{"compound": "thortveitite-type scandium disilicate", "measured": "thermal conductivity = 9.3 W/(m K) (polycrystal, 295 K, steady-state thermoreflectance)", "method": "HSE06", "lattice thermal conductivity along a at 300 K by the Boltzmann equation in HSE06 [W/(m K)]": 10.63, "lattice thermal conductivity along b at 300 K by the Boltzmann equation in HSE06 [W/(m K)]": 10.06, "lattice thermal conductivity along c at 300 K by the Boltzmann equation in HSE06 [W/(m K)]": 11.49, "free path beyond which half of the heat is carried at 300 K by the Boltzmann equation in HSE06 [nm]": 54.9, "mean lattice thermal conductivity with one isotope of each element at 300 K by the Boltzmann equation in HSE06 [W/(m K)]": 10.76, "share of the heat-carrying phonons' scattering that is by four-phonon collisions at 300 K by the Boltzmann equation in HSE06 [%]": 11.5}
{"compound": "cubic IrSbTe", "space_group": "P213", "method": "HSE06", "lattice thermal conductivity along a at 300 K by the Boltzmann equation in HSE06 [W/(m K)]": 22.44, "lattice thermal conductivity along b at 300 K by the Boltzmann equation in HSE06 [W/(m K)]": 22.44, "lattice thermal conductivity along c at 300 K by the Boltzmann equation in HSE06 [W/(m K)]": 22.44, "free path beyond which half of the heat is carried at 300 K by the Boltzmann equation in HSE06 [nm]": 92.0, "mean lattice thermal conductivity with one isotope of each element at 300 K by the Boltzmann equation in HSE06 [W/(m K)]": 23.43, "share of the heat-carrying phonons' scattering that is by four-phonon collisions at 300 K by the Boltzmann equation in HSE06 [%]": 3.5}
{"compound": "In2VO5", "space_group": "Pna21", "method": "HSE06", "remark": "without scattering by spins, k-mesh untested", "lattice thermal conductivity along a at 300 K by the Boltzmann equation in HSE06 [W/(m K)]": 5.03, "lattice thermal conductivity along b at 300 K by the Boltzmann equation in HSE06 [W/(m K)]": 3.95, "lattice thermal conductivity along c at 300 K by the Boltzmann equation in HSE06 [W/(m K)]": 5.33, "mean lattice thermal conductivity with one isotope of each element at 300 K by the Boltzmann equation in HSE06 [W/(m K)]": 4.78, "lattice thermal conductivity in its best direction at 300 K by the Boltzmann equation in HSE06 [W/(m K)]": 5.33}
{"compound": "monoclinic Y2CaTe4", "space_group": "P2/m", "method": "HSE06", "lattice thermal conductivity along a at 300 K by the Boltzmann equation in HSE06 [W/(m K)]": 3.27, "lattice thermal conductivity along b at 300 K by the Boltzmann equation in HSE06 [W/(m K)]": 3.94, "lattice thermal conductivity along c at 300 K by the Boltzmann equation in HSE06 [W/(m K)]": 2.31, "free path beyond which half of the heat is carried at 300 K by the Boltzmann equation in HSE06 [nm]": 23.3, "mean lattice thermal conductivity with one isotope of each element at 300 K by the Boltzmann equation in HSE06 [W/(m K)]": 3.10, "share of the heat-carrying phonons' scattering that is by four-phonon collisions at 300 K by the Boltzmann equation in HSE06 [%]": 7.3}
{"compound": "CuV2O6", "space_group": "P-1", "method": "HSE06", "remark": "without scattering by spins", "lattice thermal conductivity along a at 300 K by the Boltzmann equation in HSE06 [W/(m K)]": 6.12, "lattice thermal conductivity along b at 300 K by the Boltzmann equation in HSE06 [W/(m K)]": 4.30, "lattice thermal conductivity along c at 300 K by the Boltzmann equation in HSE06 [W/(m K)]": 3.85, "mean lattice thermal conductivity with one isotope of each element at 300 K by the Boltzmann equation in HSE06 [W/(m K)]": 4.48, "lattice thermal conductivity in its best direction at 300 K by the Boltzmann equation in HSE06 [W/(m K)]": 6.51}
{"compound": "chalcopyrite cadmium silicon arsenide", "method": "HSE06", "lattice thermal conductivity along a at 300 K by the Boltzmann equation in HSE06 [W/(m K)]": 8.71, "lattice thermal conductivity along b at 300 K by the Boltzmann equation in HSE06 [W/(m K)]": 8.71, "lattice thermal conductivity along c at 300 K by the Boltzmann equation in HSE06 [W/(m K)]": 7.93, "free path beyond which half of the heat is carried at 300 K by the Boltzmann equation in HSE06 [nm]": 270.7, "mean lattice thermal conductivity with one isotope of each element at 300 K by the Boltzmann equation in HSE06 [W/(m K)]": 8.57, "share of the heat-carrying phonons' scattering that is by four-phonon collisions at 300 K by the Boltzmann equation in HSE06 [%]": 13.1}
{"compound": "LuOF", "space_group": "P21/c", "method": "HSE06", "lattice thermal conductivity along a at 300 K by the Boltzmann equation in HSE06 [W/(m K)]": 5.30, "lattice thermal conductivity along b at 300 K by the Boltzmann equation in HSE06 [W/(m K)]": 7.29, "lattice thermal conductivity along c at 300 K by the Boltzmann equation in HSE06 [W/(m K)]": 8.59, "free path beyond which half of the heat is carried at 300 K by the Boltzmann equation in HSE06 [nm]": 29.9, "mean lattice thermal conductivity with one isotope of each element at 300 K by the Boltzmann equation in HSE06 [W/(m K)]": 7.13, "share of the heat-carrying phonons' scattering that is by four-phonon collisions at 300 K by the Boltzmann equation in HSE06 [%]": 6.4}
{"compound": "monoclinic NbCuO3", "space_group": "C2/m", "method": "HSE06", "lattice thermal conductivity along a at 300 K by the Boltzmann equation in HSE06 [W/(m K)]": 2.76, "lattice thermal conductivity along b at 300 K by the Boltzmann equation in HSE06 [W/(m K)]": 2.04, "lattice thermal conductivity along c at 300 K by the Boltzmann equation in HSE06 [W/(m K)]": 3.08, "free path beyond which half of the heat is carried at 300 K by the Boltzmann equation in HSE06 [nm]": 26.3, "mean lattice thermal conductivity with one isotope of each element at 300 K by the Boltzmann equation in HSE06 [W/(m K)]": 2.66, "share of the heat-carrying phonons' scattering that is by four-phonon collisions at 300 K by the Boltzmann equation in HSE06 [%]": 14.9}
{"compound": "BaY2NiO5", "space_group": "Immm", "method": "HSE06", "remark": "without scattering by spins", "lattice thermal conductivity along a at 300 K by the Boltzmann equation in HSE06 [W/(m K)]": 3.57, "lattice thermal conductivity along b at 300 K by the Boltzmann equation in HSE06 [W/(m K)]": 2.82, "lattice thermal conductivity along c at 300 K by the Boltzmann equation in HSE06 [W/(m K)]": 2.33, "mean lattice thermal conductivity with one isotope of each element at 300 K by the Boltzmann equation in HSE06 [W/(m K)]": 2.91, "lattice thermal conductivity in its best direction at 300 K by the Boltzmann equation in HSE06 [W/(m K)]": 3.57}
{"compound": "Cu3Mo2O8(OH)2", "space_group": "P-1", "method": "HSE06", "remark": "without scattering by spins", "lattice thermal conductivity along a at 300 K by the Boltzmann equation in HSE06 [W/(m K)]": 1.62, "lattice thermal conductivity along b at 300 K by the Boltzmann equation in HSE06 [W/(m K)]": 1.60, "lattice thermal conductivity along c at 300 K by the Boltzmann equation in HSE06 [W/(m K)]": 1.98, "mean lattice thermal conductivity with one isotope of each element at 300 K by the Boltzmann equation in HSE06 [W/(m K)]": 1.70, "lattice thermal conductivity in its best direction at 300 K by the Boltzmann equation in HSE06 [W/(m K)]": 2.24}
{"compound": "clinoenstatite-type magnesium metagermanate", "method": "HSE06", "lattice thermal conductivity along a at 300 K by the Boltzmann equation in HSE06 [W/(m K)]": 8.68, "lattice thermal conductivity along b at 300 K by the Boltzmann equation in HSE06 [W/(m K)]": 8.00, "lattice thermal conductivity along c at 300 K by the Boltzmann equation in HSE06 [W/(m K)]": 13.93, "free path beyond which half of the heat is carried at 300 K by the Boltzmann equation in HSE06 [nm]": 64.3, "mean lattice thermal conductivity with one isotope of each element at 300 K by the Boltzmann equation in HSE06 [W/(m K)]": 10.76, "share of the heat-carrying phonons' scattering that is by four-phonon collisions at 300 K by the Boltzmann equation in HSE06 [%]": 3.5}
{"compound": "tetragonal GaInAg2S4", "space_group": "I-4", "method": "HSE06", "lattice thermal conductivity along a at 300 K by the Boltzmann equation in HSE06 [W/(m K)]": 1.44, "lattice thermal conductivity along b at 300 K by the Boltzmann equation in HSE06 [W/(m K)]": 1.44, "lattice thermal conductivity along c at 300 K by the Boltzmann equation in HSE06 [W/(m K)]": 1.31, "free path beyond which half of the heat is carried at 300 K by the Boltzmann equation in HSE06 [nm]": 52.4, "mean lattice thermal conductivity with one isotope of each element at 300 K by the Boltzmann equation in HSE06 [W/(m K)]": 1.40, "share of the heat-carrying phonons' scattering that is by four-phonon collisions at 300 K by the Boltzmann equation in HSE06 [%]": 28.0}
{"compound": "monoclinic BiTeSe", "space_group": "C2/m", "method": "HSE06+D3", "remark": "without scattering by electrons", "lattice thermal conductivity along a at 300 K by the Boltzmann equation in HSE06 [W/(m K)]": 0.84, "lattice thermal conductivity along b at 300 K by the Boltzmann equation in HSE06 [W/(m K)]": 1.91, "lattice thermal conductivity along c at 300 K by the Boltzmann equation in HSE06 [W/(m K)]": 3.87, "lattice thermal conductivity in its best direction at 300 K by the Boltzmann equation in HSE06 [W/(m K)]": 3.88, "mean lattice thermal conductivity with one isotope of each element at 300 K by the Boltzmann equation in HSE06 [W/(m K)]": 2.22}
{"compound": "cubic Cd4OSe3", "space_group": "P-43m", "method": "HSE06", "lattice thermal conductivity along a at 300 K by the Boltzmann equation in HSE06 [W/(m K)]": 3.33, "lattice thermal conductivity along b at 300 K by the Boltzmann equation in HSE06 [W/(m K)]": 3.33, "lattice thermal conductivity along c at 300 K by the Boltzmann equation in HSE06 [W/(m K)]": 3.33, "free path beyond which half of the heat is carried at 300 K by the Boltzmann equation in HSE06 [nm]": 58.9, "mean lattice thermal conductivity with one isotope of each element at 300 K by the Boltzmann equation in HSE06 [W/(m K)]": 3.37, "share of the heat-carrying phonons' scattering that is by four-phonon collisions at 300 K by the Boltzmann equation in HSE06 [%]": 20.9}
{"compound": "orthorhombic GaMg2SbN4", "space_group": "Pmn21", "method": "HSE06", "lattice thermal conductivity along a at 300 K by the Boltzmann equation in HSE06 [W/(m K)]": 76.86, "lattice thermal conductivity along b at 300 K by the Boltzmann equation in HSE06 [W/(m K)]": 50.40, "lattice thermal conductivity along c at 300 K by the Boltzmann equation in HSE06 [W/(m K)]": 62.93, "free path beyond which half of the heat is carried at 300 K by the Boltzmann equation in HSE06 [nm]": 335.7, "mean lattice thermal conductivity with one isotope of each element at 300 K by the Boltzmann equation in HSE06 [W/(m K)]": 66.41, "share of the heat-carrying phonons' scattering that is by four-phonon collisions at 300 K by the Boltzmann equation in HSE06 [%]": 2.5}
{"compound": "monoclinic BaAs2", "space_group": "Pc", "method": "HSE06", "lattice thermal conductivity along a at 300 K by the Boltzmann equation in HSE06 [W/(m K)]": 0.36, "lattice thermal conductivity along b at 300 K by the Boltzmann equation in HSE06 [W/(m K)]": 0.31, "lattice thermal conductivity along c at 300 K by the Boltzmann equation in HSE06 [W/(m K)]": 0.40, "free path beyond which half of the heat is carried at 300 K by the Boltzmann equation in HSE06 [nm]": 2.6, "mean lattice thermal conductivity with one isotope of each element at 300 K by the Boltzmann equation in HSE06 [W/(m K)]": 0.36, "share of the heat-carrying phonons' scattering that is by four-phonon collisions at 300 K by the Boltzmann equation in HSE06 [%]": 20.0}
{"compound": "monoclinic TaLa2LiO6", "space_group": "P21/c", "method": "HSE06", "lattice thermal conductivity along a at 300 K by the Boltzmann equation in HSE06 [W/(m K)]": 1.90, "lattice thermal conductivity along b at 300 K by the Boltzmann equation in HSE06 [W/(m K)]": 1.52, "lattice thermal conductivity along c at 300 K by the Boltzmann equation in HSE06 [W/(m K)]": 1.84, "free path beyond which half of the heat is carried at 300 K by the Boltzmann equation in HSE06 [nm]": 12.5, "mean lattice thermal conductivity with one isotope of each element at 300 K by the Boltzmann equation in HSE06 [W/(m K)]": 1.78, "share of the heat-carrying phonons' scattering that is by four-phonon collisions at 300 K by the Boltzmann equation in HSE06 [%]": 12.6}
{"compound": "LiNi3O4", "space_group": "C2/m", "method": "HSE06", "remark": "without scattering by spins", "lattice thermal conductivity along a at 300 K by the Boltzmann equation in HSE06 [W/(m K)]": 8.64, "lattice thermal conductivity along b at 300 K by the Boltzmann equation in HSE06 [W/(m K)]": 10.47, "lattice thermal conductivity along c at 300 K by the Boltzmann equation in HSE06 [W/(m K)]": 10.88, "mean lattice thermal conductivity with one isotope of each element at 300 K by the Boltzmann equation in HSE06 [W/(m K)]": 10.05, "lattice thermal conductivity in its best direction at 300 K by the Boltzmann equation in HSE06 [W/(m K)]": 11.24}
{"compound": "Cu2CdSiS4", "space_group": "Pmn21", "method": "HSE06", "lattice thermal conductivity along a at 300 K by the Boltzmann equation in HSE06 [W/(m K)]": 4.50, "lattice thermal conductivity along b at 300 K by the Boltzmann equation in HSE06 [W/(m K)]": 3.38, "lattice thermal conductivity along c at 300 K by the Boltzmann equation in HSE06 [W/(m K)]": 4.25, "free path beyond which half of the heat is carried at 300 K by the Boltzmann equation in HSE06 [nm]": 165.3, "mean lattice thermal conductivity with one isotope of each element at 300 K by the Boltzmann equation in HSE06 [W/(m K)]": 4.07, "share of the heat-carrying phonons' scattering that is by four-phonon collisions at 300 K by the Boltzmann equation in HSE06 [%]": 14.8}
{"compound": "monoclinic VCa2N3", "space_group": "C2/c", "method": "HSE06", "lattice thermal conductivity along a at 300 K by the Boltzmann equation in HSE06 [W/(m K)]": 3.33, "lattice thermal conductivity along b at 300 K by the Boltzmann equation in HSE06 [W/(m K)]": 2.99, "lattice thermal conductivity along c at 300 K by the Boltzmann equation in HSE06 [W/(m K)]": 3.13, "free path beyond which half of the heat is carried at 300 K by the Boltzmann equation in HSE06 [nm]": 11.6, "mean lattice thermal conductivity with one isotope of each element at 300 K by the Boltzmann equation in HSE06 [W/(m K)]": 3.16, "share of the heat-carrying phonons' scattering that is by four-phonon collisions at 300 K by the Boltzmann equation in HSE06 [%]": 8.7}
{"compound": "SrIn2O4", "space_group": "Pnma", "method": "HSE06", "lattice thermal conductivity along a at 300 K by the Boltzmann equation in HSE06 [W/(m K)]": 5.03, "lattice thermal conductivity along b at 300 K by the Boltzmann equation in HSE06 [W/(m K)]": 9.56, "lattice thermal conductivity along c at 300 K by the Boltzmann equation in HSE06 [W/(m K)]": 4.57, "free path beyond which half of the heat is carried at 300 K by the Boltzmann equation in HSE06 [nm]": 30.0, "mean lattice thermal conductivity with one isotope of each element at 300 K by the Boltzmann equation in HSE06 [W/(m K)]": 6.42, "share of the heat-carrying phonons' scattering that is by four-phonon collisions at 300 K by the Boltzmann equation in HSE06 [%]": 5.0}
{"compound": "tetragonal BeZnTe2", "space_group": "P-4m2", "method": "HSE06", "lattice thermal conductivity along a at 300 K by the Boltzmann equation in HSE06 [W/(m K)]": 21.60, "lattice thermal conductivity along b at 300 K by the Boltzmann equation in HSE06 [W/(m K)]": 21.60, "lattice thermal conductivity along c at 300 K by the Boltzmann equation in HSE06 [W/(m K)]": 18.02, "free path beyond which half of the heat is carried at 300 K by the Boltzmann equation in HSE06 [nm]": 114.2, "mean lattice thermal conductivity with one isotope of each element at 300 K by the Boltzmann equation in HSE06 [W/(m K)]": 22.36, "share of the heat-carrying phonons' scattering that is by four-phonon collisions at 300 K by the Boltzmann equation in HSE06 [%]": 10.9}
{"compound": "rhombohedral Mn3NiMgO8", "space_group": "R-3m", "method": "HSE06", "remark": "without scattering by spins", "lattice thermal conductivity along a at 300 K by the Boltzmann equation in HSE06 [W/(m K)]": 20.78, "lattice thermal conductivity along b at 300 K by the Boltzmann equation in HSE06 [W/(m K)]": 20.78, "lattice thermal conductivity along c at 300 K by the Boltzmann equation in HSE06 [W/(m K)]": 9.01, "mean lattice thermal conductivity with one isotope of each element at 300 K by the Boltzmann equation in HSE06 [W/(m K)]": 17.08, "lattice thermal conductivity in its best direction at 300 K by the Boltzmann equation in HSE06 [W/(m K)]": 20.78}
{"compound": "InAlSb2", "space_group": "P-4m2", "method": "HSE06", "lattice thermal conductivity along a at 300 K by the Boltzmann equation in HSE06 [W/(m K)]": 19.59, "lattice thermal conductivity along b at 300 K by the Boltzmann equation in HSE06 [W/(m K)]": 19.59, "lattice thermal conductivity along c at 300 K by the Boltzmann equation in HSE06 [W/(m K)]": 15.25, "free path beyond which half of the heat is carried at 300 K by the Boltzmann equation in HSE06 [nm]": 250.7, "mean lattice thermal conductivity with one isotope of each element at 300 K by the Boltzmann equation in HSE06 [W/(m K)]": 18.30, "share of the heat-carrying phonons' scattering that is by four-phonon collisions at 300 K by the Boltzmann equation in HSE06 [%]": 15.1}